Computed values

Within LDA, PbBiFeTiO6 (Imm2, #44) (-1.5% biaxial strain in the (100) plane, other dimensions held) is found to have a magnetic moment of 0.50 μB per atom.
Within LDA, Fe2PtPd (I4/mmm, #139) is found to have a magnetic moment of 1.59 μB per atom.
Within vdW-DF-C09, MnSbS3 (R-3, #148) is found to have a magnetic moment of 0.00 μB per atom.
Within WC, BaSrRu2O6 (Imm2, #44) is found to have a magnetic moment of 0.29 μB per atom.
Fe8Co7Ni (P4/mmm, #123) (-1% biaxial strain in the (001) plane) was studied in PBE, where its magnetic moment equals 2.17 μB per atom.
WVO4 (Cmmm) (+1% biaxial strain in the (010) plane) was studied in LAK, where its magnetic moment equals 0.38 μB per atom.
Cr5Te8 (P-3m1, #164) (at 2 GPa) was studied in PBE, where its magnetic moment equals 1.06 μB per atom. When CrTe1.6 (alloy, C2/m) at ambient pressure is measured, the saturation moment per atom is 0.9231 μB (saturation magnetization).
corundum V2O3 (R-3c) (at 15 GPa) was studied in PBEsol, where its magnetic moment equals 0.42 μB per atom.
Within PBEsol, L10 NiFe (P4/mmm) (+3% biaxial strain in the (100) plane, other dimensions held) is found to have a magnetic moment of 1.61 μB per atom. In experiments on unstrained Fe0.5Ni0.5 (alloy, Fm-3m), the saturation moment per atom is 1.69 μB (experimental value quoted from Swartzendruber et al.).
MgCo3O4 (Cm, #8) was studied in PBE, where its magnetic moment equals 1.12 μB per atom.
Within rVV10, an atomically thin sheet of Ge2MoCrTe6 (+0.5% uniaxial strain in its plane, at right angles to a shortest lattice vector) is found to have a magnetic moment of 0.60 μB per atom.
Within r2SCAN, MnBO3 (C2/c) is found to have a magnetic moment of 0.80 μB per atom.
Ba2HfMnO6 (P4/mmm, #123) was studied in PBEsol (remark: not the ground state), where its magnetic moment equals 0.30 μB per atom.
CoCu3 (Cmmm, #65) (+1.5% biaxial strain in the (001) plane) was studied in PBEsol, where its magnetic moment equals 0.33 μB per atom.
Within PBE+U, NiAs3O9 (Cc, #9) is found to have a magnetic moment of 0.23 μB per atom.
K2OsBr6 (Fm-3m, #225) was studied in r2SCAN, where its magnetic moment equals 0.22 μB per atom.